Computed values

With LAK, we obtain for orthorhombic Nb₃VO₈ (Immm) a N(E) within ~0.4 eV of EF of 0.228 states/eV per atom, a spin polarization P close to the Fermi level of 74.40 % and a largest local spin magnetic moment μ_spin of 2.192 μB. Calculations on a (010)-oriented surface of monoclinic ordered InSb₀.₅As₀.₅ (Cm) (6.7-Å-thick slab) with r2SCAN meta-GGA yield a calculated energy gap of 0.45 eV. Experiment gives InSb0.5As0.5 (alloy, zinc blende, F-43m) a band gap of 0.11 eV (film, 5 K, magneto-infrared transmission). Calculations on neutral Sb on the Ge site (Sb_Ge) in rhombohedral GST-124 (GeSb₂Te₄) (R3m) (28-atom simulation cell) with rev-vdW-DF2 yield a mean outward relaxation of the nearest neighbours around the defect of 0.098 Å and a maximum atomic displacement in the host lattice of 0.129 Å. Calculations on a (110)-oriented surface of tetragonal ordered PdGe₀.₅Si₀.₅ (P4/mmm) (4.3-Å-thick slab) with GGA-PBE yield a vacuum work function of 4.56 eV. With GGA-PBE, we obtain for a (010)-oriented surface of monoclinic KY₂AgO₄ (C2/m) (6.8-Å-thick slab) an electron affinity of 1.40 eV. Calculations on a (111)-oriented film of AuBi₂ (roughly 8 Å in thickness, outermost Bi sites occupied by Sb) with RPBE yield a N(E) within ~0.2 eV of EF of 0.501 states/eV per atom. Calculations on trigonal In₂AlPAs₂ (P3m1) with revPBE (remark: doubtful: it includes the strain energy of another functional's geometry) yield a formation energy from the elements of -0.31 eV atom⁻¹. Calculations on a (010)-oriented surface of monoclinic ordered Sc₀.₇₅In₀.₂₅N (C2/m) (8.1-Å-thick slab) with GGA-PBE yield a mean nearest-neighbor separation of 2.157 Å, a slab thickness between the outermost nuclei of 6.514 Å and a min. internuclear distance of 2.053 Å. Calculations on monoclinic Mg₂ZnO₃ (P2₁/m) with RPBE yield a formation energy from the elements of -2.09 eV atom⁻¹. Calculations on As substituting for Se (site 2 of 3) in Pb4SnSe5 (R-3m) (1 in 20) with GGA-PBEsol (remark: doubtful) yield a substitution energy E_sub of 1.35 eV. With GGA-PBEsol, we obtain for Hf substituting for Nb in NbAs (I41md) (1 in 18) a substitution energy E_sub of -0.42 eV. Calculations on a (001)-oriented surface of face-centered cubic elemental ruthenium (3.7-Å-thick slab) with PBE+SOC (remark: doubtful) yield a N(E) within ~0.2 eV of EF of 1.758 states/eV per atom. With GGA-PBEsol, we obtain for a (100)-oriented surface of monoclinic ordered Ge₀.₂₅Si₀.₇₅ (C2) (10.1 Å slab, dangling bonds saturated with H) an ionization potential (IP) of 4.18 eV. With GGA-PBEsol, we obtain for a (10-10)-oriented surface of zinc monoxide (ZnO) (11.2-Å-thick slab) an electron affinity of 4.98 eV. When it is measured, the electron affinity is 4.6 eV (single crystal, (10-10) face, sputtered and annealed, extrapolated to time zero after annealing, ARUPS). Calculations on tetragonal ordered Sn₀.₀₆₂₅Si₀.₄₃₇₅Ge₀.₅ (I-4m2) with HSEsol yield a calculated widest gap in the density of states around EF of 0.913 eV and a calculated energy gap between occupied and unoccupied states of 0.913 eV. With DFT-LDA, we obtain for a neutral Sn vacancy in SnGe2SeTe2 (P3m1) (24-atom cell, from the pure elements) (remark: doubtful) a defect formation energy of 0.93 eV. With GGA-PBE, we obtain for orthorhombic CrTiS₄ (Cmmm) a N(E) within ~0.4 eV of EF of 0.439 states/eV per atom, a spin polarization P close to the Fermi level of 66.64 % and a largest local spin magnetic moment μ_spin of 2.118 μB. Calculations on monoclinic ordered W₀.₅Mo₀.₅Si₂ (C2/m) with PET-OMat-S (machine-learned potential) (remark: without LO-TO splitting) yield a highest optical phonon frequency at Γ of 428 cm-1. With DFT-LDA, we obtain for a neutral S vacancy (site 8 of 8) in SnHfNb2S8 (P3m1) (48-atom cell, from the pure elements) (remark: doubtful: it includes the strain energy of another functional's geometry) a defect formation energy of 1.82 eV. Calculations on a neutral missing P atom (v_P) (site 2 of 3) in monoclinic ordered GaP₀.₆As₀.₂Sb₀.₂ (Cm) (pure-element reservoirs, 30-atom supercell) with DFT-LDA (remark: doubtful: it includes the strain energy of another functional's geometry) yield a defect formation energy of 3.45 eV. With r²SCAN+rVV10, we obtain for the (100) surface of D023 HfAl3 (I4/mmm) (10.0 Å film) (remark: doubtful: it includes the strain energy of another functional's geometry) a surface energy per unit area of 2.02 J/m². Calculations on neutral Ge on the Li site (Ge_Li) in hexagonal Li₂SrHfGe₂ (P-62m) (36-atom simulation cell) with r2SCAN meta-GGA yield a calculated energy gap between occupied and unoccupied states of 0.000 eV. With r2SCAN meta-GGA, we obtain for an isolated sheet of tetragonal Bi₂OS₂ (P4/nmm) (2-layer) a hole effective mass mh* harmonically averaged over directions of 0.102 m0. Calculations on substitutional Pb on the Ga site (Pb_Ga) in a sheet of ordered Al₀.₅Ga₀.₅Cl₃ (1-in-4 replacement) with GGA-PBEsol yield a substitution energy E_sub of 1.71 eV.